Task: estimate the PET-OMAD-S (machine-learned potential) result for SnGeSe2 (space group R-3m) (+1.5% uniaxial strain along [1-100], other dimensions held).
Answer: strain energy per atom 1.627 meV atom⁻¹ and applied uniaxial stress (σ > 0 for tension) 1.431 GPa

Q: What does DFT-r2SCAN give for AgNbS<sub>3</sub> (space group R3c)?
A: The mean atomic volume is 20.7 Å^3/atom.

Task: estimate the r²SCAN+D3(BJ)-ATM result for K2S3 (space group Cmc21) (+1.5% biaxial strain in the (001) plane) (remark: without LO-TO splitting).
Answer: highest optical phonon frequency at Γ 462 cm-1

Task: estimate the PBEsol+D3(BJ) result for MgInAlO<sub>4</sub> (space group R3m).
Answer: calculated energy gap 2.38 eV

Task: estimate the AM05+U result for Ba3SrCo4O12 (space group Pm) (spins alternating (001) planes).
Answer: density of states within about 0.4 eV of the Fermi energy 0.315 states/eV per atom and largest on-site spin moment 1.030 Bohr magnetons

Q: What does DFT-r2SCAN give for ordered PbHf<sub>0.5</sub>Ti<sub>0.5</sub>O<sub>3</sub> (space group I4mm) (at 5 GPa)?
A: The calculated energy gap is 2.66 eV.

Q: What does DFT-r2SCAN give for YInF6 (space group P4/mmm) (-1.5% biaxial strain in the (110) plane)?
A: The strain energy per atom is 3.750 meV atom⁻¹ and the mean biaxial stress (tension positive) is -2.142 GPa.

Q: What does DFT-PBE give for antifluorite Rb<sub>2</sub>Te?
A: The lowest zone-center optical phonon frequency (negative if imaginary) is 68.78 cm-1, the ⟨ε<sub>∞</sub>⟩ is 3.445, the long-wavelength refractive index n<sub>∞</sub> averaged over polarisation directions is 1.856 and the birefringence n<sub>∥</sub> − n<sub>⊥</sub> relative to the optic axis is 0.000.

Q: What does PET-OMat-S (machine-learned potential) give for HfWCoSi<sub>2</sub> (space group I-4m2)?
A: The lowest zone-center optical phonon frequency (negative if imaginary) is 73.93 cm-1.

Task: estimate the rigid-ion Morse (force field) result for orthorhombic BaTiO<sub>3</sub> (+1.5% uniaxial strain along [001]) (remark: doubtful).
Answer: mean atomic volume 12.9 Å^3/atom
When unstrained BaTiO3 (Amm2) is measured, the volume is 12.85 Å³/atom (diffraction).

Task: estimate the PBE+U result for EuZrSe<sub>3</sub> (space group Pnma).
Answer: formation energy per atom -1.89 eV atom⁻¹

Q: What does DFT-PBE give for InAlPAs (space group Pmm2) (at 0.5 GPa)?
A: The longest In bond length in the first coordination shell is 2.628 Å and the volume change is -0.768 %.